Simulation summary

cinnabar-type CdTe (P3121); DFT (PBE); Θ_D (elastic) 169.4 K; vs measured: CdTe (F-43m): Debye temperature 160 K (calorimetric, limit T to 0 K)
CsRbMnCl4 (I4mm, no. 107), non-spin-polarized; DFT (PBE); energy relative to the FM-initialized state 2796 meV per Mn atom
Pb2SnTiO6 (Fm-3m, no. 225), 6 GPa; DFT (PBEsol); effective mass of electrons 0.27 m₀
orthorhombic CrB, (001) in-plane biaxial strain of +1.6%, no out-of-plane cell relaxation; SevenNet-l3i5 (machine-learned potential); total energy per atom referenced to zero strain 8.340 meV per atom; avg. in-plane stress (+ = tension) 9.675 GPa
KNaGeAs2 (Ima2); DFT-LDA; calculated minimum direct band gap 0.574 eV
W6Ag (Fmmm, no. 69); r2SCAN+rVV10; density of states within about 0.2 eV of the Fermi energy 0.476 states/eV per atom
PbTe (Pm-3m); DFT (PBE); volume 31.9 Å3/atom; vs measured: PbTe (Fm-3m): volume 29.18 Å³/atom (diffraction)
Fe (Fm-3m); PET-OMat-S (machine-learned potential); B_0 109 GPa; vs measured: Fe (Im-3m): bulk modulus 173 GPa (single crystal, from single-crystal elastic constants)
KCr3O8 (C2/m, no. 12); DFT (PBE); effective mass of electrons 1.12 m₀
Au2Ag3Pd3 (P4mm); PET-MAD-S 1.6 (machine-learned potential); modulus of rigidity (Hill average) 36.26 GPa; aggregate Young's modulus Y (VRH) 98.93 GPa; elastic stiffness c11 150.0 GPa; elastic stiffness c12 100.3 GPa; elastic stiffness c13 109.5 GPa; elastic stiffness c33 155.5 GPa
FeZn7Ge4O16 (P-1, no. 2); r2SCAN meta-GGA; calculated E_CBM − E_VBM over the mesh k-points only (may exceed the true E_g, taken as 0 if below 0.1 eV) 0.00 eV
fcc Au; DFT (PBE); density of states within about 0.2 eV of the Fermi energy 0.285 states/eV per atom; Fermi-surface average of v_F 13.64 10⁵ m/s; modulus of rigidity (Hill average) 19.56 GPa; aggregate Young's modulus Y (VRH) 56.08 GPa; elastic stiffness c11 148.5 GPa; elastic stiffness c12 136.4 GPa; vs measured: shear modulus 27 GPa (approximate value), Young's modulus 80 GPa (fcc, 293 K), C11 186 GPa (single crystal, 298 K, adiabatic), C12 157 GPa (fcc)